Pt incorporated on the Al sublattice (next to 6 Al and 8 Ru) in Ru-Al compound Ru2Al3 (#139) (substitution level 1/15) was studied in r²SCAN, where its lattice constant a equals 3.089 Å, its lattice constant c equals 14.29 Å, its mean distance from the doped site to its 14 nearest neighbours equals 2.802 Å and its change in volume per atom equals 0.848 %.

Pt incorporated on the Ir sublattice in L12 Ir3Ta (substitution level 1/24) was studied in r²SCAN, where its lattice constant a equals 3.907 Å, its mean distance from the doped site to its 12 nearest neighbours equals 2.775 Å and its change in volume per atom equals 0.169 %.

the Mn-Pd-Al compound MnPdAl2 (#123) was studied in GGA-PBEsol, where its lattice constant a equals 2.826 Å, its lattice constant c equals 6.718 Å, its density equals 6.665 g/cm³, its mean distance to the nearest neighbour equals 2.591 Å and its shortest distance between two atoms equals 2.571 Å.

Within GGA-PBEsol, the Ru-Rh compound RuRh8 (#139) is found to have a lattice constant a of 8.016 Å, a lattice constant c of 3.774 Å, a density of 12.66 g/cm³, a mean distance to the nearest neighbour of 2.645 Å and a mean distance from Rh to its 12 nearest neighbours of 2.673 Å.

β-O3W (#60) was studied in GGA-PBEsol, where its lattice constant a equals 7.599 Å, its lattice constant b equals 7.677 Å and its lattice constant c equals 7.508 Å.

Pb substituting for Ge (site 1 of 2) in Ge3Te4 (R-3m) (1 in 12) was studied in r²SCAN+rVV10 (remark: doubtful: the k-mesh, or the interpolation on it, may be too coarse), where its lattice constant a equals 4.115 Å, its lattice constant c equals 39.49 Å and its change in volume per atom equals 2.139 %.

Se incorporated on the S sublattice (site 1 of 2) in Cd2OS (#8) (12.5% Se doping) was studied in HSE, where its lattice constant a equals 12.89 Å, its lattice constant b equals 3.891 Å, its lattice constant c equals 6.645 Å, its mean distance from the doped site to its 4 nearest neighbours equals 2.624 Å and its change in volume per atom equals 0.724 %.

K incorporated on the Ca sublattice in CsCaP (cesium calcium phosphide) (#129) (substitution level 1/8) was studied in r²SCAN, where its lattice constant a equals 5.117 Å, its lattice constant c equals 8.133 Å, its mean distance from the doped site to its 4 nearest neighbours equals 3.105 Å and its change in volume per atom equals 1.751 %.

Within r²SCAN, the Y-Ni-Al compound YNi4Al (#65) is found to have a lattice constant a of 4.975 Å, a lattice constant b of 8.380 Å and a lattice constant c of 3.978 Å.

M'-YTaO4 (P2/c) was studied in HSE, where its lattice constant a equals 5.111 Å, its lattice constant b equals 5.475 Å, its lattice constant c equals 5.291 Å and its β of the conventional cell equals 96.51 °. When it is measured, a = 5.109, c = 5.296 Å (powder, synchrotron X-ray diffraction, on the paper's own axes).

Within r²SCAN, Ir incorporated on the Ta sublattice in Ta2Si (tantalum silicide) (#140) (substitution level 1/16) is found to have a lattice constant a of 6.143 Å, a lattice constant c of 5.034 Å, a mean distance from the doped site to its 15 nearest neighbours of 3.002 Å and a change in volume per atom of -1.095 %.

Within r²SCAN, Mn2Cr3AlSe8 (R-3m) is found to have a lattice constant a of 7.559 Å and a lattice constant c of 18.41 Å.

ullmannite-type BiIrTe was studied in r²SCAN, where its lattice constant a equals 6.567 Å, its density equals 12.40 g/cm³, its mean distance to the nearest neighbour equals 2.706 Å and its shortest distance between two atoms equals 2.683 Å. Measurements on BiIrTe (pyrite-type derivative) find a density of 12.79 g/cm³ (298 K, X-ray density).

Within r²SCAN, Al substituting for Ge (4-fold site) in Ca2Ir4CuGe3 (C222) (1 in 9) is found to have a lattice constant a of 5.873 Å, a lattice constant b of 5.873 Å, a lattice constant c of 10.24 Å, a mean distance from the doped site to its 4 nearest neighbours of 2.518 Å and a change in volume per atom of -0.013 %.

O incorporated on the B sublattice in BaIr2B2 (barium iridium boride) (#139) (substitution level 1/10) was studied in r²SCAN, where its lattice constant a equals 4.013 Å, its lattice constant c equals 11.30 Å, its mean distance from the doped site to its 4 nearest neighbours equals 2.397 Å and its change in volume per atom equals 2.215 %.

Within r²SCAN, Zr incorporated on the Y sublattice in Y-Pt-Cu-Ga compound Y2PtCu4Ga3 (#115) (substitution level 1/8) is found to have a lattice constant a of 3.969 Å, a lattice constant c of 10.56 Å, a mean distance from the doped site to its 16 nearest neighbours of 3.140 Å and a change in volume per atom of -1.096 %.